Simulation summary

Within MS2, SrCu4As2 (No. 166) is found to have a density of states within about 0.2 eV of the Fermi level of 0.237 states/eV per atom.
ordered HgS0.25Se0.75 (No. 6) was studied in Stillinger-Weber (force field), where its shear modulus (Hill average) equals 20.02 GPa, its Young's modulus (Hill average) equals 53.59 GPa, its Poisson's ratio (Hill average) equals 0.339, its longitudinal speed of sound in a polycrystal equals 3.176 km/s, its transverse speed of sound in a polycrystal equals 1.569 km/s and its elastic Debye temperature equals 174.1 K.
Cs2SiF6 (Fm-3m) was studied in r²SCAN+D3(BJ) (remark: without LO-TO splitting), where its highest zone-center phonon frequency equals 721 cm⁻¹. Experimentally, Cs2SiF6 (Fm-3m) has a highest zone-centre phonon of 723 cm⁻¹ (powder, infrared absorption in Nujol mull).
Hf2SiGeTe8 (No. 47) was studied in GGA-PBEsol, where its density of states within about 0.4 eV of the Fermi level equals 0.608 states/eV per atom.
Within HSE06@PBE, γ-GaSe (R3m) (-0.8% biaxial strain in the (0001) plane) (remark: doubtful: the step to a band edge, which was taken from another method's bands, may not hold here) is found to have a computed smallest direct gap of 1.614 eV. Experimentally, unstrained GaSe (R3m) has a band gap of 2.0 eV.
Within GGA-PBE, YSc2GaN4 (No. 139) is found to have a hole mass (harmonic mean over directions) of 0.403 m_e.
NiPd (No. 166) was studied in GGA-PBEsol, where its net magnetic moment equals 0.53 μB per atom.
Ga2AlSb3 (No. 44) (under an applied pressure of 3 GPa) was studied in PET-MAD-S 1.6+D3(BJ) (machine-learned potential) (remark: without LO-TO splitting), where its highest zone-center phonon frequency equals 342 cm⁻¹.
Within GGA-PBE, Ni3Cu3Si2 (R-3m) is found to have a volume of 11.4 Å³ per atom.
WMoS2Se2 (No. 156) (-1.5% isotropic strain within the (0001) plane) was studied in PBE+D3(BJ), where its strain normal to the (0001) plane equals 0.544 %.
InGa5Al2As8 (No. 8) was studied in GGA-PBE, where its formation energy equals -0.35 eV per atom.
Within rSCAN, CsPbI3 (Amm2) (remark: doubtful: it includes the strain energy of another functional's geometry) is found to have a formation energy of -1.29 eV per atom. Measurements on CsPbI3 (Pnma) find a formation enthalpy of -538.9 kJ/mol (solution calorimetry in DMSO).